{"formula": "trigonal In3Se4", "sg": "P-3m1, #164", "xc": "vdW-DF3-opt2", "crystal density [g/cm3]": 5.36, "formation energy ΔEcp relative to the most competing phases [meV/atom]": 69, "Fermi-level density of states [per eV per atom]": 0.50}
{"formula": "orthorhombic Zn3Pt4Ca2 (110) surface", "sg": "Cmce, #64", "xc": "r2SCAN", "electron work function [eV]": 3.9}
{"formula": "BaBe2N2", "sg": "I4/mcm", "xc": "HSE06", "calculated energy gap [eV]": 2.3}
{"formula": "Y2FeCrO6", "sg": "P21/c", "xc": "r2SCAN", "crystal density [g/cm3]": 5.73, "formation energy ΔEcp relative to the most competing phases [meV/atom]": 6, "cohesion energy [eV atom⁻¹]": 6.35}
{"formula": "YC", "sg": "Fm-3m", "case": "(100) surface", "xc": "r2SCAN", "γ_surf [J m⁻²]": 1.2}
{"formula": "monoclinic HgAg2GeTeSe3", "sg": "Cm, #8", "case": "point defect V_Te⁰, Te-rich conditions", "xc": "r²SCAN+rVV10", "formation energy [eV]": 1.4}
{"formula": "wurtzite-derived Zn2PN3", "xc": "HSE06", "calculated lowest direct bandgap [eV]": 5.02}
{"formula": "rhombohedral silicon monotelluride (SiTe)", "sg": "R3m, #160", "xc": "vdW-DF3-opt2", "volume [A^3/atom]": 25}
{"formula": "rhombohedral WTl6O12", "sg": "R-3, #148", "xc": "HSE06", "calculated energy gap [eV]": 1.4}
{"formula": "beta-Ta3Ge", "xc": "r2SCAN", "magnetic moment per atom [μ_B/atom]": 0.0}
{"formula": "orthorhombic AlZrHf2N", "sg": "Cmcm, #63", "xc": "r2SCAN", "crystal density [g/cm3]": 9.62, "formation energy ΔEcp relative to the most competing phases [meV/atom]": 1, "cohesion energy [eV atom⁻¹]": 6.42, "Fermi-level density of states [per eV per atom]": 0.47}
{"formula": "trigonal TcMg2Sc3 (01-11) surface", "sg": "P-3m1, #164", "xc": "r²SCAN+rVV10", "electron work function [eV]": 3.3}
{"formula": "cubic Ir4YCa (331) surface", "sg": "F-43m, #216", "xc": "r²SCAN+rVV10", "γ_surf [J m⁻²]": 2.3}
{"formula": "kesterite Cu2ZnSnSe4", "sg": "I-4", "observed": "Cu2ZnSnSe4 (I-42m): volume = 22.93 Å³/atom (diffraction)", "xc": "r2SCAN", "volume [A^3/atom]": 23}
{"formula": "Ba3Ta2O7", "sg": "I4/mmm", "xc": "r2SCAN", "crystal density [g/cm3]": 8.15, "formation energy ΔEcp relative to the most competing phases [meV/atom]": 43, "cohesion energy [eV atom⁻¹]": 6.56, "Fermi-level density of states [per eV per atom]": 0.23}
{"formula": "rhombohedral Al5Mn (01-12) surface", "sg": "R-3c, #167", "xc": "r2SCAN", "electron work function [eV]": 4.2}
{"formula": "La5AgTe4", "sg": "I4/m", "xc": "r2SCAN", "volume [A^3/atom]": 34}
{"formula": "trigonal Al2MgY3", "sg": "P-3m1, #164", "xc": "r2SCAN", "enthalpy of formation [eV atom⁻¹]": -0.4}
{"formula": "tetragonal La4Ge2Bi (100) surface", "sg": "I-42d, #122", "xc": "r²SCAN+rVV10", "γ_surf [J m⁻²]": 1.1}
{"formula": "monoclinic yttrium molybdate (Y2Mo3O12)", "sg": "C2/c, #15", "observed": "Y2Mo3O12 (P-421m): volume = 16.54 Å³/atom (293 K, diffraction)", "xc": "r²SCAN+U", "volume [A^3/atom]": 13}
{"formula": "trigonal Mg3SeS2", "sg": "P-3m1, #164", "xc": "HSE06", "magnetic moment per atom [μ_B/atom]": 0.0}
{"formula": "rhombohedral MnNi3Mg3O8", "sg": "R-3m, #166", "xc": "r²SCAN+U", "magnetic moment per atom [μ_B/atom]": 0.2}
{"formula": "orthorhombic Sn2Gd (010) surface", "sg": "Cmcm, #63", "xc": "r2SCAN", "remark": "on the Gd side of (010), N next to Gd, H to Gd and Sn", "r2SCAN activation energy for NH3 dissociation from the gas phase [eV]": 0.34, "r2SCAN activation energy for dissociation of adsorbed NH3 [eV]": 1.26, "r2SCAN saddle-point energy for NH3 dissociation [eV]": 0.343}
{"formula": "orthorhombic TaCuK2Se4", "sg": "Fddd, #70", "xc": "r2SCAN", "rigidity modulus [GPa]": 9, "Young's modulus [GPa]": 24}
{"formula": "CdGa4As4S", "sg": "R3m", "xc": "the study of doping limits (r²SCAN, against HSE06's band edges)", "n-type doping limit below the CBM [eV]": -0.18, "p-type pinning level E_pin − E_VBM [eV]": -0.22}
{"formula": "Cs6Mn3Cl14", "sg": "P3", "xc": "r²SCAN+U+rVV10", "compression modulus [GPa]": 10}
{"formula": "tetragonal germanium ditelluride (GeTe2)", "sg": "I-42d, #122", "case": "(100) facet", "xc": "r2SCAN", "remark": "on (100), next to Ge", "r2SCAN energy of H2 fragments coadsorbed on neighboring sites [eV]": -0.01}
{"formula": "tetragonal HoClF2 (001) surface", "sg": "P42/mnm, #136", "xc": "r²SCAN+rVV10", "remark": "4f levels left out", "electron affinity Eea calculated with a semilocal XC functional [eV]": 3.27, "ionization energy (IE) calculated with a semilocal XC functional [eV]": 9.57}
{"formula": "Zr4TaAl3", "sg": "I4/mcm", "case": "(110) surface", "xc": "PBEsol", "electron work function [eV]": 4.1}
{"formula": "monoclinic ordered Sc0.125Ga0.875N", "sg": "Cm, #8", "xc": "HSE06", "magnetic moment per atom [μ_B/atom]": 0.0}
{"formula": "orthorhombic CeCs2O3", "sg": "Cmc21, #36", "xc": "HSE06+D3", "calculated lowest direct bandgap [eV]": 4.18, "calculated band gap with SOC [eV]": 4.02, "crystal density [g/cm3]": 5.50, "formation energy ΔEcp relative to the most competing phases [meV/atom]": -30}
{"formula": "orthorhombic Ni2Ti4As3", "sg": "Amm2, #38", "xc": "r2SCAN", "volume [A^3/atom]": 14}